Computed values

compound	space group	case	lab value	functional	remark	ω_max(Γ) [cm-1]
L12 PtFe3	#221	-3% biaxial strain parallel to (111)	-	hybrid DFT (HSE06)	doubtful: the cells may be in different spin or electronic states, so their differences needn't come from the stated change; without LO-TO splitting	296
1T-SnSe2	#164	sheared by +1.5% between the [11-20] and [1-100] axes	-	r²SCAN+D3(BJ)	without LO-TO splitting	251
CdCa4SrS6	#12	-	-	PET-OMAD-S (machine-learned potential)	without LO-TO splitting	266
SrBa2S3	#71	-	-	DFT (r2SCAN)	without LO-TO splitting	214
GaAlNP	R3m	-	-	MACE-MPA-0 (machine-learned potential)	without LO-TO splitting	591
SnCoMnTi	#216	+1.5% biaxial strain parallel to (001)	-	DFT (PBEsol)	without LO-TO splitting	265
ZnHg2SnTe4	#160	-	-	DFT (PBEsol)	without LO-TO splitting	168
WGe2	#139	-	-	DFT (PBEsol)	without LO-TO splitting	269
CoAg7	I4/mmm	-	-	DFT (r2SCAN)	not the ground state; without LO-TO splitting	177
VTaCN	P-6m2	-	-	MACE-MPA-0 (machine-learned potential)	without LO-TO splitting	404
AuScS2	#156	-	-	hybrid DFT (HSE06)	without LO-TO splitting	383
Gd2O3	#12	cell parameters taken from In2O3	unstrained Gd2O3 (Ia-3): highest zone-centre phonon 569 cm⁻¹ (powder, Raman)	DFT (r2SCAN)	without LO-TO splitting	726
LiBr2	#2	-	-	DFT (r2SCAN)	without LO-TO splitting	301
TiHfN2S	#107	-1% biaxial strain parallel to (001)	-	hybrid DFT (HSE06)	without LO-TO splitting	700
Sn2PtPdS8	#2	(100) plane strained biaxially by +3.6%, remaining dimensions unchanged	-	r²SCAN+D3(BJ)	without LO-TO splitting	328
B20 CoSi	-	-	highest zone-centre phonon 420 cm⁻¹ (single crystal, infrared reflectivity)	MACE-MPA-0 (machine-learned potential)	without LO-TO splitting	413
IrCsSe2	#164	cell parameters taken from CsIrS2	-	r²SCAN+D3(BJ)-ATM	without LO-TO splitting	246
AlCuS2	#194	-1.2% strain applied along the [11-20] axis	unstrained AlCuS2 (I-42d): highest zone-centre phonon 446 cm⁻¹ (single crystal, 300 K, Raman scattering)	DFT (r2SCAN)	without LO-TO splitting	507
Ga3InAu4Hf4	#215	at a pressure of 2 GPa	-	DFT (PBEsol)	without LO-TO splitting	200
Sn3Mg5Se8	#166	-	-	DFT (PBEsol)	without LO-TO splitting	248
rock-salt CaO	-	-1.6% biaxial strain parallel to (111)	unstrained CaO (Fm-3m): highest zone-centre phonon 295 cm⁻¹ (infrared dielectric response)	r²SCAN+D3(BJ)-ATM	without LO-TO splitting	309
InHg2CuTeS3	#1	-	-	DFT (PBEsol)	without LO-TO splitting	300
NaIBr2	#166	-	-	DFT-LDA	without LO-TO splitting	176
NaRbBi2S4	C2	-	-	PET-OMAD-S (machine-learned potential)	without LO-TO splitting	262